| crystal | space group | system | functional | result | lab value |
|---|---|---|---|---|---|
| monoclinic IrTi2ZrHf4Si8 | Pm | Na incorporated on the Hf sublattice (Na_Hf) (site 3 of 4), Na doping level: 25% | PBEsol | D(E) averaged from about 0.4 eV below to about 0.4 eV above EF 0.392 states/eV per atom | - |
| orthorhombic GeS | Pnma | two-dimensional structure, 1-layer-thick film | rev-vdW-DF2 | ionization energy 5.22 eV | GeS (orthorhombic (GeS-type, Pnma)): ionisation energy 5.7 eV (photoemission) |